Simulation summary

compound & space group & functional & result & experiment \\
\hline
Ca2MgPd & #123 & r²SCAN & ε2 at 0.5 eV excluding the intraband (Drude) term 36; ε2 at 0.75 eV excluding the intraband (Drude) term 31; ε2 at 1 eV excluding the intraband (Drude) term 34; ε2 at 1.25 eV excluding the intraband (Drude) term 17; ε2 at 1.5 eV excluding the intraband (Drude) term 7.8; ε2 at 2 eV excluding the intraband (Drude) term 4.9 & - \\
RbBeTiSe3 & #11 & r²SCAN+rVV10 & electric field gradient Vzz at Rb -3.93 ×10²¹ V/m²; quadrupole asymmetry parameter for rubidium 0.96; absolute value of the nuclear quadrupole coupling constant of rubidium 12.7 MHz; highest Rb NQR frequency 7.25 MHz; electric field gradient Vzz at Be -0.15 ×10²¹ V/m²; quadrupole asymmetry parameter for beryllium 0.25 & - \\
Li6Ho(BO3)3 & #14 & r²SCAN & cell volume per atom 10 A^3/atom & volume 9.96 Å³/atom (diffraction) \\
RbKTe & #62 & r²SCAN+rVV10 & electron effective mass along the c axis 0.27 m₀; me* along a 0.27 m₀; electron m* (∥ b) 0.28 m₀ & - \\
NaAgMnBr4 & Imma & r²SCAN+U+rVV10 & conduction-band density-of-states effective mass 0.34 m₀; NC (300 K) 4.9e+18 cm^-3; energy separation to the next conduction band of the same spin 0.65 eV; hole effective mass mh* 3.1 m₀; valence-band density-of-states effective mass 7.2 m₀; Nv at room temperature 4.9e+20 cm^-3 & - \\
Zr2TiNi3PdAs4 & #6 & r²SCAN & Drude plasma frequency 0.94 eV; rms Fermi velocity ⟨v_F²⟩^(1/2) 1.96 ×10⁵ m/s; ρλ 117 ×10⁻¹⁶ Ω m²; plasma frequency along the direction where it is lowest 0.63 eV; largest principal plasma frequency 1.12 eV; ρλ along the most favorable axis 78.8 ×10⁻¹⁶ Ω m² & - \\
Ca2Ir2Si2C & #12 & r²SCAN & Ca 3d PDOS at EF (states/eV/Ca atom) 0.41; Ir 5d PDOS at EF (states/eV/Ir atom) 0.57; Si 3p PDOS at EF (states/eV/Si atom) 0.43; C 2p PDOS at EF (states/eV/C atom) 0.31 & - \\
Ta4AlB10 & #191 & r²SCAN & formation enthalpy -0.6 eV per atom & - \\